At the r2SCAN level, Fe<sub>7</sub>Ni<sub>3</sub> [P4/mmm] shows a maximum on-site magnetic moment of 2.93 μ_B, a J<sub>s</sub> of 2.17 T, a magnitude of the spin polarization at the Fermi level of 62 % and an E(lowest non-FM order) − E(FM) of 27 meV per magnetic atom. Experiment gives Fe0.7Ni0.3 (alloy, fcc, Fm-3m) a saturation moment per atom of 1.16 μB (powder, 5 K, 5 μm single-crystal particles, magnetization curve extrapolation). According to r2SCAN+rVV10, Cs2HgSnTe4 [I-42m] has a calculated E<sub>g</sub> of 0.89 eV. At the r2SCAN+rVV10 level, Na<sub>3</sub>GdI<sub>3</sub>Cl<sub>3</sub> [R3] shows an E<sub>f</sub> of -1.89 eV per atom. According to r2SCAN, the (100) surface of TiNb<sub>31</sub>N<sub>32</sub> [Pm-3m] has a surface energy per unit area of 1.11 J/m². At the r2SCAN level, Hf5Sn2C3 [R-3m] shows a rigidity modulus of 112 GPa and a tensile modulus of 273 GPa. At the r2SCAN level, cubic SrTiO<sub>3</sub> shows an average volume per atom of 11.9 Å3/atom. When it is measured, the volume is 11.85 Å³/atom (diffraction). At the r2SCAN level, La<sub>3</sub>V<sub>2</sub>N<sub>6</sub> [I4/mmm] shows a surface energy γ of the lowest-energy face in its most stable termination at the nitrogen-rich limit of 0.79 J/m² and a Φ (lowest-energy face, lowest-energy termination, N-rich limit) of 1.84 eV. At the r2SCAN level, Sc<sub>3</sub>TiNi<sub>4</sub> [P4/mmm] shows an equilibrium crystal shape (ECS) elongation of 1.04, a Wulff shape flatness of 1, an average surface energy of the equilibrium crystal shape of 1.55 J/m², a formation energy of a 5 nm nanoparticle of -0.248 eV per atom and an equilibrium crystal shape (ECS) sphericity Ψ of 0.92. At the HSE06 level, AgCuZnSnSe<sub>4</sub> [I-4] shows a calculated E<sub>g</sub> of 0.78 eV. Experimentally, AgCuZnSnSe4 (alloy, I-4) has a band gap of 1.12 eV (film). According to r2SCAN, Y5Zr3N8 [R-3m] has a crystallographic density D<sub>x</sub> of 6.39 g/cm3, an energy relative to competing phases of 4 meV atom⁻¹, an energy of cohesion of 6.72 eV per atom and a Fermi-level density of states of 0.21 per eV per atom. At the r2SCAN+rVV10 level, Y<sub>5</sub>BS<sub>4</sub> [I4/m] shows a surface energy γ of the lowest-energy face in its most stable termination of 0.94 J/m² and a work function ϕ of the energetically favoured termination of the easiest-to-form crystal face of 2.59 eV. At the r2SCAN level, the (0001) surface of Bi2S [P-3m1] (remark: on the S side of (0001), next to Bi and S) shows an activation barrier E<sub>a</sub> for dissociative adsorption of H<sub>2</sub>(g) calculated with the r2SCAN functional of 1.172 eV, a transition-state energy E<sub>TS</sub> for dissociative adsorption of H<sub>2</sub> (r²SCAN) of 1.17 eV and an E<sub>ads</sub>(dissociated H<sub>2</sub>, adjacent fragments, r2SCAN) of 0.98 eV. According to r2SCAN+rVV10, In<sub>2</sub>SbTe<sub>3</sub> [Immm] has a rigidity modulus of 20 GPa and a tensile modulus of 53 GPa. At the HSE06 level, Sc<sub>2</sub>CF<sub>2</sub> [P-3m1] shows a calculated minimum direct energy gap of 2.38 eV. According to r2SCAN, PdPt8 [I4/mmm] has a rigidity modulus of 60 GPa and a tensile modulus of 167 GPa. At the r2SCANh level, SnIrSe [P2<sub>1</sub>/c] shows an average volume per atom of 20.1 Å3/atom.